First-principles data

X2-scandium monosilicate by r²SCAN => mass density 3.51 g/cm3, formation energy ΔE_cp relative to the most competing phases 15 meV/atom, E_coh per atom 6.92 eV/atom [expt.: density = 3.49 g/cm³]
orthorhombic Li2BiSbO6 (space group #17) by r²SCAN => K_0 100 GPa
tetragonal Sr5Ge3H (space group #140) by r²SCAN => maximum atomic magnetic moment μ_max 0.10 μ_B, saturation magnetization 0.04 T, abs((N_↑ − N_↓)/(N_↑ + N_↓)) at E_F 62 %, ferromagnetic stabilization energy relative to the lowest competing magnetic order 7 meV per magnetic atom
cubic ThPdSn (space group #216) by r²SCAN => theoretical E_g 0.43 eV
hexagonal Ti32Ge16O (space group #187), non-spin-polarized by r²SCAN => mass density 5.90 g/cm3, E_coh per atom 5.01 eV/atom, density of states at the Fermi energy 0.644 per eV per atom
orthorhombic praseodymium orthochromite by r²SCAN+U => surface oxygen vacancy formation energy 5.08 eV
SrPtZn (space group P63/mmc) by r²SCAN => mass density 8.20 g/cm3, formation energy ΔE_cp relative to the most competing phases -33 meV/atom, E_coh per atom 3.76 eV/atom, density of states at the Fermi energy 0.36 per eV per atom
rhombohedral PtRuP8F24 (space group #160) by HSE06+D3 => ΔE_f -2.36 eV/atom
cubic ScNiPt6 (space group #225) by r²SCAN => mass density 17.55 g/cm3, formation energy ΔE_cp relative to the most competing phases 62 meV/atom, E_coh per atom 5.89 eV/atom, density of states at the Fermi energy 1.20 per eV per atom
rhombohedral MgSnO3 (magnesium metastannate) (space group #161) by r²SCAN+rVV10 => V/N 11.0 Å³/atom
tetragonal ordered Ge0.2Si0.8C (space group #82) by r²SCAN+rVV10 => V/N 10.6 Å³/atom
tetragonal Cd3SiO5 (cadmium oxyorthosilicate) (space group #132) by HSE => theoretical E_g 1.61 eV
rhombohedral Sr2N (distrontium nitride) (space group #166), (01-18) surface plane by r²SCAN+rVV10 => work function φ 2.68 eV
rhombohedral Ni2ZnGe3(10-14) surface (space group #166), non-spin-polarized by r²SCAN => surface energy γ 1.04 J/m^2
tetragonal ZrAl2Si (space group #119) by r²SCAN with the RPA's correction => average E_f of a set of vacancies after RPA correction 0.72 eV
monoclinic AgAlGe2S4 (space group #14) by r²SCAN+rVV10 => V/N 21.3 Å³/atom
cubic InCl (indium monochloride) (space group #221), (100) surface plane by r²SCAN+rVV10 (remark: may be polar) => surface energy γ 0.77 J/m^2
SnO2 (space group Pnma) by r²SCAN+rVV10 => K_0 152 GPa [expt.: SnO2 (P42/mnm): bulk modulus = 212.3 GPa (single crystal, 298 K, ultrasonic pulse superposition)]
tetragonal Ni2Pd3Be3 (space group #123) by r²SCAN => magnetic moment per atom 0.00 μB per atom
KSrSiTe3 (space group C2/m) by r²SCAN => theoretical E_g 2.36 eV
BaSi2O2N2 (space group P21/c) by HSE => theoretical smallest direct gap 5.36 eV
rhombohedral Zr10Te11 (space group #160), non-spin-polarized by r²SCAN => V/N 25.3 Å³/atom
Mg2SI2 (space group P-3c1) by r²SCAN+rVV10 => mass density 4.05 g/cm3, formation energy ΔE_cp relative to the most competing phases 70 meV/atom, E_coh per atom 3.27 eV/atom
monoclinic ordered Mg0.5Zn0.5As(100) surface (space group #14) by r²SCAN+rVV10 (remark: about 0.4 eV more on a face of like energy) => semilocal electron affinity χ = E_vac − E_C 3.40 eV, ionisation energy I at the semilocal level 4.40 eV
rhombohedral NaSr2Zr4Zn12 (space group #160) by r²SCAN+rVV10 => ΔE_f -0.30 eV/atom
monoclinic Tl2Ge5S6 (space group #4) by vdW-DF3-opt2 => mass density 5.42 g/cm3, formation energy ΔE_cp relative to the most competing phases 49 meV/atom
BaY2AcSbTe3 (space group P4/mmm) by r²SCAN+rVV10 => magnetic moment per atom 0.00 μB per atom
NbReO6 (space group R3) by r²SCAN => ΔE_f -2.18 eV/atom
cubic Nb2Ni3Si (space group #212) by r²SCAN => maximum atomic magnetic moment μ_max 0.53 μ_B, saturation magnetization 0.42 T, abs((N_↑ − N_↓)/(N_↑ + N_↓)) at E_F 11 %, ferromagnetic stabilization energy relative to the lowest competing magnetic order 31 meV per magnetic atom
tetragonal ScMgFe2Ir4 (space group #123) by r²SCAN => modulus of elasticity in shear 100 GPa, E 258 GPa
chalcopyrite magnesium silicon arsenide, Li substitutional on Mg by a hydrogen-like model (on r²SCAN's band mass) (remark: a hydrogen-like estimate) => energy of the defect's acceptor level (E_VBM = 0) 0.04 eV, deepest defect transition level, from the nearer of the VBM and CBM 0.04 eV
rhombohedral Mg3WO6 (space group #148) by r²SCAN => ΔE_f -2.77 eV/atom